DFT results

zincblende Sn0.5Ge0.5, under biaxial strain of -3% in the (001) plane | WC | cell volume per atom: 28 A^3/atom
rhombohedral ordered AlSb0.75As0.25 [#160] | GGA-PBEsol | cell volume per atom: 28 A^3/atom
MgZnSSe [P3m1], at 3 GPa | MS2 | cell volume per atom: 22 A^3/atom
orthorhombic RuB2 | MACE-MPA-0 (machine-learned potential) | cell volume per atom: 9 A^3/atom; vs measured: volume = 8.97 Å³/atom (diffraction)
hexagonal LuCo3B2 [#191] | GGA-PBEsol | unit cell dimension a: 4.890 angstrom | lattice parameter c: 2.980 angstrom | calculated density: 10.05 g/cm^3 | mean NN distance: 2.181 angstrom | average nearest-neighbor distance around Lu (CN = 20): 2.863 angstrom; vs measured: a = 4.959, c = 3.035 Å (diffraction)
rhombohedral ordered Mg0.5Cd0.5Se [#166] | DFT-LDA | cell volume per atom: 21 A^3/atom
B2 LuIr [Pm-3m] | GGA-PBEsol | ΔE_f: -0.9 eV/atom; vs measured: formation enthalpy = -171 kJ/mol, or -0.886 eV/atom (298 K, high temperature calorimetry)
cubic ordered Al0.75Ga0.25As [#215] | GGA-PBEsol | calculated density: 4.087 g/cm^3 | mean NN distance: 2.458 angstrom | unit cell dimension a: 5.677 angstrom | average nearest-neighbor distance around Ga (CN = 4): 2.460 angstrom | average nearest-neighbor distance around Al (CN = 4): 2.458 angstrom
cubic Cs4ClF3 [#221] | GGA-PBEsol | average ε_∞: 2.394 | direction-averaged n(0): 1.547 | Δn (n_e − n_o): 0.000
fluorite-type LaH2 [Fm-3m], +1% biaxial strain in the (001) plane | r²SCAN | frequency of the lowest Γ-point optical mode (negative values denote imaginary frequencies): 796.4 cm^-1 | phonon-limited in-plane resistivity ρ_ab at 300 K: 22.77 μΩ-cm | phonon contribution to the c-axis resistivity at 300 K: 21.45 μΩ-cm | electron-phonon coupling constant λ: 0.263 | electron mean free path λ (300 K): 7.927 nm; vs measured: unstrained LaH2 (Fm-3m): resistivity = 30 μΩ cm (295 K)
rhombohedral CaCS3 [#167] | MACE-MPA-0 (machine-learned potential) (remark: doubtful: it relaxed to a cell whose proportions differ from the given one's by over 8%; without LO-TO splitting) | highest optical phonon frequency at Γ: 863 cm^-1
wurtzite BP [#186] | GGA-PBEsol | directional harmonic mean hole mass ⟨1/m_h*⟩⁻¹: 0.363 m₀ | G_VRH: 163.7 GPa | polycrystalline Young's modulus (Hill): 371.8 GPa | stiffness matrix element C11: 412.7 GPa | stiffness matrix element C12: 63.33 GPa; vs measured: BP (F-43m): shear modulus = 157 GPa (polycrystal, derived from nanoindentation modulus and X-ray bulk modulus), Young's modulus = 324 GPa